Computed values

| crystal | space group | theory | remark | result | observed |
|---|---|---|---|---|---|
| ErNiO3 | Pnma | r2SCAN | 4f moments left out | largest atom-resolved magnetic moment 1.32 μ_B; net magnetization 0.23 T; energy gain of the FM state over the most stable alternative spin configuration 12 meV per magnetic atom | - |
| ZnGd2 | I4/mmm, No. 139 | r2SCAN | - | largest atom-resolved magnetic moment 7.41 μ_B; net magnetization 2.33 T; magnitude of the spin polarisation P at the Fermi energy 29 %; energy gain of the FM state over the most stable alternative spin configuration 23 meV per magnetic atom | - |
| VSnO4 | Cmmm, No. 65 | r²SCAN+U | - | largest atom-resolved magnetic moment 0.83 μ_B; net magnetization 0.18 T; energy gain of the FM state over the most stable alternative spin configuration 1 meV per magnetic atom | - |
| orthorhombic gallium ferrite | - | HSE06 | - | largest atom-resolved magnetic moment 3.92 μ_B; net magnetization 0.00 T; energy gain of the FM state over the most stable alternative spin configuration -155 meV per magnetic atom | ordered moment = 3.9 μB (for Fe, Fe1 site), saturation moment per atom = 0.09 μB (orthorhombic Pc2_1n, ceramic, 5 K, vibrating sample magnetometry) |
| Ca7Pd8SnTe8O48 | P-1 | r²SCANh | - | largest atom-resolved magnetic moment 0.57 μ_B; net magnetization 0.00 T | - |
| Sc2Zr | C2/m | r2SCAN | the magnetic order is undecided | largest atom-resolved magnetic moment 0.23 μ_B; net magnetization 0.10 T; magnitude of the spin polarisation P at the Fermi energy 29 %; energy gain of the FM state over the most stable alternative spin configuration 2 meV per magnetic atom | - |
| BaPdHf7O16 | P1 | r²SCAN0 | the magnetic order is undecided | largest atom-resolved magnetic moment 1.36 μ_B; net magnetization 0.07 T; energy gain of the FM state over the most stable alternative spin configuration 0.0 meV per magnetic atom | - |
| Mo6SmSe4S4 | P1, No. 1 | r2SCAN | 4f moments left out; the magnetic order is undecided | largest atom-resolved magnetic moment 0.22 μ_B; net magnetization 0.00 T; energy gain of the FM state over the most stable alternative spin configuration -6 meV per magnetic atom | - |
| kanonaite (AlMnSiO5) | - | r2SCAN | - | largest atom-resolved magnetic moment 3.18 μ_B; net magnetization 0.00 T; energy gain of the FM state over the most stable alternative spin configuration -75 meV per magnetic atom | - |
| Ca16Ge15O48N | P-1, No. 2 | r²SCANh | the magnetic order is undecided | largest atom-resolved magnetic moment 0.30 μ_B; net magnetization 0.01 T | - |
| RuPt15Se16 | Fmmm, No. 69 | r2SCAN | - | largest atom-resolved magnetic moment 1.46 μ_B; net magnetization 0.00 T; energy gain of the FM state over the most stable alternative spin configuration -4 meV per magnetic atom | - |
| Sn4Ti7 | P63/mmc, No. 194 | r2SCAN | the magnetic order is undecided | largest atom-resolved magnetic moment 0.97 μ_B; net magnetization 0.03 T; magnitude of the spin polarisation P at the Fermi energy 9 %; energy gain of the FM state over the most stable alternative spin configuration -10 meV per magnetic atom | - |
| ScFe2 | Fd-3m | r2SCAN | - | largest atom-resolved magnetic moment 2.46 μ_B; net magnetization 0.89 T; magnitude of the spin polarisation P at the Fermi energy 31 %; energy gain of the FM state over the most stable alternative spin configuration 151 meV per magnetic atom | ScFe2 (P63/mmc): saturation moment per atom = 0.7733 μB (powder, 4 K, magnetometry) |
| VLiP2Se6 | C2, No. 5 | r2SCAN | the magnetic order is undecided | largest atom-resolved magnetic moment 1.81 μ_B; net magnetization 0.10 T; energy gain of the FM state over the most stable alternative spin configuration 0.0 meV per magnetic atom | - |
| CoV2 | I4/mmm, No. 139 | r2SCAN | - | largest atom-resolved magnetic moment 1.49 μ_B; net magnetization 0.46 T; magnitude of the spin polarisation P at the Fermi energy 58 %; energy gain of the FM state over the most stable alternative spin configuration 37 meV per magnetic atom | - |
| CoCrP | Pnma, No. 62 | r2SCAN | - | largest atom-resolved magnetic moment 2.16 μ_B; net magnetization 0.00 T; magnitude of the spin polarisation P at the Fermi energy 0.00 %; energy gain of the FM state over the most stable alternative spin configuration -89.9 meV per magnetic atom | - |